DFT results

Q: What does HSE06@PBE give for a sheet of In2Ga2SSe3 (+1.2% biaxial strain in its plane)?
A: The theoretical band gap is 2.14 eV.

Q: What does PBE give for MgCd3Zn2O6 (P3m1)?
A: The theoretical band gap is 0.15 eV.

Task: estimate the PBE0@PBE result for Cs2HgF4 (I4/mmm).
Answer: theoretical band gap 4.65 eV

Task: estimate the HSE06@PBE result for ordered Hf0.75Zr0.25O2 (I-42m) (uniaxial strain ε = -3% along [001]).
Answer: theoretical band gap 6.09 eV

Q: What does PBE+D3(BJ) give for NbW2MoSe8 (Pmm2) (-3.6% uniaxial deformation along [001], cell otherwise fixed)?
A: The theoretical band gap is 0.00 eV.

Task: estimate the PBE result for K3S2O (P3) (ε_biax = +1.6% in the (0001) plane).
Answer: theoretical band gap 1.44 eV

Q: What does HSE06 give for cinnabar-type HgSe?
A: The theoretical band gap is 1.19 eV.
Experimentally, HgSe (F-43m) has a band gap of 0.0 eV (zero-gap material).

Task: estimate the LDA (VWN) result for CuGaBr4 (C2/m).
Answer: theoretical band gap 0.27 eV

Task: estimate the PW91 result for ZnB4Sn (Pmmm) (at 16 GPa).
Answer: theoretical band gap 0.00 eV

Q: What does HSE06@PBE give for PbCdSSe (P3m1) (+1% uniaxial deformation along [11-20], cell otherwise fixed)?
A: The theoretical band gap is 1.07 eV.

Q: What does PBE give for InAuPdSn (P3m1)?
A: The theoretical band gap is 0.00 eV.

Q: What does GW (G₀W₀@PBEsol) give for rock-salt LiCl?
A: The theoretical band gap is 8.73 eV.
Experimentally, it has a band gap of 9.4 eV.

Task: estimate the PBE result for Ba2ZrTiO6 (I4mm) (at the lattice parameters of Pb2ZrTiO6).
Answer: theoretical band gap 2.19 eV
In experiments on unstrained Ba2ZrTiO6 (alloy, Pm-3m), the band gap is 3.3 eV (diffuse reflectance).

Task: estimate the optB88-vdW result for Mg2LaNi9 (R-3m) (ε_biax = -0.5% in the (0001) plane).
Answer: theoretical band gap 0.00 eV

Q: What does TPSS give for wurtzite InSb (P63mc) (ε_biax = +2% in the (0001) plane)?
A: The theoretical band gap is 0.00 eV.
In the lab, unstrained InSb (cubic, F-43m) shows a band gap of 0.18 eV (300 K).

Task: estimate the HSE06@PBE result for SnWO5 (Pm) (+0.75% biaxial strain in the (001) plane).
Answer: theoretical band gap 2.08 eV